Calculated properties

[rVV10] Ga₄SiGe₃Te₄ (Cm, #8): V/N = 29 Å^3/atom
[HSE12s] Ti₂Ag intermetallic (I4/mmm, #139), uniaxial strain ε = -1.5% along [001]: V/N = 17 Å^3/atom
[DFT-HSE06] radium barium selenide RaBaSe₂ (R-3m, #166): V/N = 38 Å^3/atom
[vdW-DF3-opt2] Si₇C (Cm, #8): V/N = 17 Å^3/atom
[HSE12s] In₃Ge₂Bi₂ (C2/m, #12): V/N = 28 Å^3/atom
[DFT-PBEsol] ferroelectric LiNbO3 (R3c), +1.2% uniaxial strain along [0001]: V/N = 11 Å^3/atom [expt.: unstrained LiNbO3 (R3c): volume 10.63 Å³/atom (293 K, diffraction)]
[DFT-PBEsol] MnPd2In (Fm-3m), at 5 GPa: V/N = 15 Å^3/atom
[DFT-PBEsol] ErMo₅ intermetallic (P4/mmm, #123): V/N = 17 Å^3/atom
[DFT-HSE06] Cu₂SnGeTe₄ (I-42m, #121): V/N = 31 Å^3/atom
[DFT-PBEsol] AgInGa₄Te₂S₂Se₄ (P2, #3): V/N = 26 Å^3/atom
[rev-vdW-DF2] NiAu₂CuSn₂ intermetallic (Immm, #71): V/N = 18 Å^3/atom
[MACE-MPA-0 (machine-learned potential)] Hf2SnPtS8 (C2/m): V/N = 23 Å^3/atom
[EAM (force field)] TiAg intermetallic (Pmma, #51), under biaxial strain of +1.2% in the (010) plane: V/N = 18 Å^3/atom [expt.: unstrained TiAg (P4/mmm): volume 17.17 Å³/atom (diffraction)]
[GFN1-xTB (tight binding)] Be₄SeTe₃ (P-4m2, #115), 6 GPa: V/N = 19 Å^3/atom
[EAM (force field)] FePtNi₂ intermetallic (F222, #22): V/N = 12 Å^3/atom
[PBE0] silver bismuth gallium selenide Ag₂BiGaSe₄ (I-4, #82): V/N = 29 Å^3/atom
[PET-OMat-S+D3(BJ) (machine-learned potential)] indium gallium selenide In₂GaSe₃ (C2/m, #12): V/N = 27 Å^3/atom
[PET-MAD-S 1.6+D3(BJ) (machine-learned potential)] HfTi₂GeO₈ (Immm, #71): V/N = 11 Å^3/atom
[DFT-r2SCAN] GaGeO₃ (P-31m, #162), uniaxial strain ε = -3.6% along [11-20]: V/N = 12 Å^3/atom
[DFT-HSE06] titanium indium nitride Ti₂In₂N (R-3m, #166): V/N = 16 Å^3/atom
[DFT-r2SCAN] Sc₄Se₃STe₂ (C2, #5), under biaxial strain of -2% in the (010) plane: V/N = 26 Å^3/atom
[DFT-r2SCAN] scandium aluminum nitride ScAlN₂ (Pmn2₁, #31): V/N = 12 Å^3/atom
[MACE-MPA-0 (machine-learned potential)] LuSiS (P4/nmm, #129): V/N = 19 Å^3/atom
[DFT-PBEsol] In₄GaP₂Sb₃ (R3m, #160), under biaxial strain of +2.4% in the (0001) plane: V/N = 31 Å^3/atom
[rVV10] niobium zinc chloride Nb₂ZnCl₆ (C2/m, #12): V/N = 21 Å^3/atom
[PET-OMat-S (machine-learned potential)] Al₂TeS₂ (Cc, #9): V/N = 25 Å^3/atom
[DFT-r2SCAN] Sr₂CuAl intermetallic (R3m, #160): V/N = 34 Å^3/atom
[HSE03] Nb₃TiCN₂ (Immm, #71): V/N = 12 Å^3/atom
[MACE-MPA-0 (machine-learned potential)] nickel tin antimonide Ni₂SnSb (P-6m2, #187), under biaxial strain of -1.2% in the (0001) plane: V/N = 17 Å^3/atom
[DFT-PBEsol] SnSiO4 (I-4), at 10 GPa: V/N = 12 Å^3/atom
[WC] BaY intermetallic (P6₃/mmc, #194): V/N = 39 Å^3/atom
[DFT-HSE06] CaCo2Ge2 (I4/mmm): V/N = 16 Å^3/atom